Crystal & Symmetry & Case & lab value & Method & Remark & Result \\
\hline
Nb4CN & #11 & - & - & r²SCAN & - & lattice constant a 4.919 Å; lattice constant b 3.127 Å; lattice constant c 10.84 Å; density 7.917 g/cm³; mean distance to the nearest neighbour 2.177 Å; β of the conventional cell 90.09 ° \\
PdCoGe2 & #31 & - & - & PET-OMat-S (machine-learned potential) & without LO-TO splitting & highest zone-center phonon 270 cm⁻¹ \\
CeLaTeI2 & R3m & - & - & PBE+D3(BJ) & - & magnetic moment 0.2 μB per atom \\
Ni2Al3 & - & (0001) slab, around 10 Å in thickness & - & GGA-PBE & - & work function 4.1 eV \\
NbTa2Ge6 (001) & #21 & 13.6 Å slab & - & GGA-PBE & - & mean distance to the nearest neighbour 2.624 Å; distance between the film's outermost nuclei 11.80 Å; shortest distance between two atoms 2.576 Å \\
aluminum nitride (AlN) & #225 & substitutional Sr on the Al site, 1/27 substitution & - & GGA-PBEsol & doubtful & substitution energy 7.4 eV \\
Nb & I4/mmm & neutral Nb vacancy, under +1.5% of biaxial strain in the (001) plane, 32-atom cell, from the pure elements & Nb (Im-3m): vacancy formation energy 2.6 eV (monovacancy formation enthalpy, positron annihilation) & r2SCAN+D3(BJ) & doubtful: it includes the strain energy of another functional's geometry & formation energy 2.8 eV \\
MoWGe2Si2 (010) & #65 & 4.0 Å slab & - & GGA-PBE & - & work function 4.5 eV \\
ordered Mg0.2Cd0.8Se (11-20) & #160 & 4.4 Å slab & - & PBEsol+D3 & doubtful: it includes the strain energy of another functional's geometry & surface energy 0.5 J/m² \\
CsTlAgTiF6 & F-43m & - & - & RPBE & - & largest spin moment on one atom 0.803 μB \\
ordered Sn0.2Si0.4Ge0.4 & #8 & - & - & LDA & doubtful: it includes the strain energy of another functional's geometry & formation energy 0.1 eV per atom \\
ordered Cd0.5Zn0.5Te (11-20) & #160 & 6.8 Å slab & - & PBE+D3(BJ) & - & surface energy 0.5 J/m² \\
Y2SrB2O7 & #155 & - & - & GGA-PBEsol & - & formation energy -3.0 eV per atom \\
baddeleyite-type TiO2 & P21/c & (001) surface, 7.4 Å film & TiO2 (P42/mnm): ionisation energy 7.36 eV (single crystal, (001) face, photoelectron spectroscopy) & GGA-PBEsol & doubtful: the cells may differ in a second way, such as a distortion that only some of them made, so their differences needn't come from the stated change & ionization energy 7.7 eV \\
β-silicon nitride & - & substitutional Sb on the Si site, 1/12 substitution & - & GGA-PBEsol & - & lattice constant a 7.711 Å; lattice constant c 2.972 Å; mean distance from the doped site to its 4 nearest neighbours 2.040 Å; change in volume per atom 4.167 % \\
SbPbAsO6 (11-20) & #149 & 5.2 Å slab & - & GGA-PBEsol & - & ionization energy 6.6 eV \\
Co4Fe (110) & #139 & 3.5 Å slab & - & GGA-PBE & - & mean distance to the nearest neighbour 2.381 Å; distance between the film's outermost nuclei 1.884 Å; shortest distance between two atoms 2.355 Å \\
AgCo & #187 & - & - & GGA-PBEsol & - & density of states within about 0.2 eV of the Fermi level 1.175 states/eV per atom; mean Fermi velocity 3.026 10⁵ m/s; spin polarisation near the Fermi level -74.45 %; largest spin moment on one atom 1.806 μB; shear modulus (Hill average) 55.20 GPa; Young's modulus (Hill average) 148.2 GPa \\
ScPdSb & Imm2 & neutral Sb vacancy, under +0.75% of biaxial strain in the (110) plane (on the ordered crystal's own axes), 24-atom cell, from the pure elements & - & LDA & doubtful: it includes the strain energy of another functional's geometry & formation energy 4.7 eV \\
BiSbSeTe2 & #160 & 2D sheet, N = 2 layers & - & PBE+D3 & doubtful & ionization energy 4.6 eV \\
ordered Si0.5Ge0.5 & #8 & biaxial ε_∥ = -2% in (11-20) ∥ {110}_cubic & Si0.5Ge0.5 (alloy, amorphous): optical gap 1.45 eV (film, hydrogenated a-Si,Ge:H, about 50 at.% Ge, glow discharge, Tauc plot) & PBE0 & - & calculated widest gap near the Fermi level 1.301 eV; calculated gap between filled and empty levels 1.301 eV \\
HgP4 (010) & #14 & 15.6 Å slab & - & r²SCAN & - & ionization energy 5.1 eV \\
ordered Mg0.5Zn0.5O (010) & #8 & 6.5 Å slab & - & GGA-PBEsol & - & surface energy 1.2 J/m² \\
vacancy-ordered double perovskite WRb2Cl6 & - & neutral missing W atom, pure-element reservoirs, 36-atom supercell & - & rSCAN & doubtful: it includes the strain energy of another functional's geometry & formation energy 3.2 eV \\
SnZrN2Cl2 & - & 2D sheet & - & HSE06 & - & calculated band gap 2.5 eV \\
Al3GaP3As & #25 & substitutional Cd on the Ga site, 1/4 substitution & - & GGA-PBE & - & substitution energy 1.6 eV \\
FeCo (010) & #67 & 4.0 Å slab & - & GGA-PBE & - & density of states within about 0.2 eV of the Fermi level 0.940 states/eV per atom; spin polarisation near the Fermi level -60.08 %; largest spin moment on one atom 2.627 μB \\
Al2GaIn2P5 & #160 & - & - & SevenNet-0 (machine-learned potential) & - & shear modulus (Hill average) 29.47 GPa; Young's modulus (Hill average) 77.60 GPa; elastic constant C11 113.1 GPa; elastic constant C12 50.52 GPa; elastic constant C13 47.04 GPa; elastic constant C33 119.7 GPa \\
Al2CoIr (110) & #225 & 16.5 Å slab & - & LDA & - & calculated band gap 0.0 eV \\
Ge5Si7 & #156 & substitutional Al on the Si site (site 4 of 7), 1/21 substitution & - & r²SCAN & doubtful: it includes the strain energy of another functional's geometry & substitution energy 0.6 eV \\
Ti2CN (100) & #59 & 4.5 Å slab & - & optB88-vdW & - & work function 4.0 eV \\
Si2CGe & Pmn21 & (100) surface, 6.8 Å film & - & GGA-PBEsol & - & surface energy 1.3 J/m² \\